Crystal & Space group & experiment & Method & Independent-particle birefringence Δn in the long-wavelength limit & Static refractive index in the independent-particle approximation \\
\hline
SnKAs & P6$_3$mc & - & r2SCAN+rVV10 with independent particles and r2SCAN+rVV10's gap, at long wavelengths & 0.427 & 3.10 \\
As$_8$O$_4$ & I$\bar{4}$2m & - & r2SCAN with independent particles and HSE06's gap, at long wavelengths & 0.031 & 2.64 \\
bismuth sulfide chloride & P3m1 & - & r2SCAN+rVV10 with independent particles and r2SCAN+rVV10's gap, at long wavelengths & 0.286 & 2.72 \\
cubic perovskite MgAgF$_3$ & Pm$\bar{3}$m & - & r2SCAN with independent particles and HSE06's gap, at long wavelengths & 0.000 & 1.57 \\
MoNbAgO$_6$ & Cm & - & r2SCAN with independent particles and HSE06's gap, at long wavelengths & 0.308 & 2.31 \\
Ga$_3$Rb & I$\bar{4}$m2 & - & r2SCAN with independent particles and r2SCAN's gap, at long wavelengths & 0.698 & 5.17 \\
SnF3 & Fm-3m & - & r2SCAN with independent particles and HSE06's gap, at long wavelengths & 0.000 & 1.54 \\
TiSr$_2$GeO$_6$ & Fm$\bar{3}$m & - & r2SCAN with independent particles and G0W0's gap, at long wavelengths & 0.000 & 2.04 \\
BaNa$_4$AsP & R3m & - & r2SCAN+rVV10 with independent particles and HSE06's gap, at long wavelengths & 0.116 & 2.72 \\
K2PtCl6-type rubidium hexachlorotellurate & - & refractive index = 1.867 (powder, at 589 nm, grain immersion in white light) & r2SCAN+rVV10 with independent particles and HSE06's gap, at long wavelengths & 0.000 & 2.00 \\
antifluorite magnesium germanide & - & refractive index = 3.9 (at 550 nm, approximate value) & r2SCAN with independent particles and G0W0's gap, at long wavelengths & 0.000 & 3.54 \\
MoSi$_2$P$_2$Te$_2$ & P$\bar{6}$m2 & - & r2SCAN+rVV10 with independent particles and HSE06's gap, at long wavelengths & 0.490 & 3.47 \\
Hf3ZrO4Se4 & R3 & - & r2SCAN with independent particles and HSE06's gap, at long wavelengths & 0.014 & 2.69 \\
Ti$_3$Ba$_8$SiS$_{16}$ & Cm & - & r2SCAN with independent particles and HSE06's gap, at long wavelengths & 0.011 & 2.22 \\
SbPSe$_3$ & Cc & - & r2SCAN+rVV10 with independent particles and HSE06's gap, at long wavelengths & 0.375 & 3.44 \\
K2CuGaP2 & Pnma & - & r2SCAN+rVV10 with independent particles and HSE06's gap, at long wavelengths & 1.039 & 2.90 \\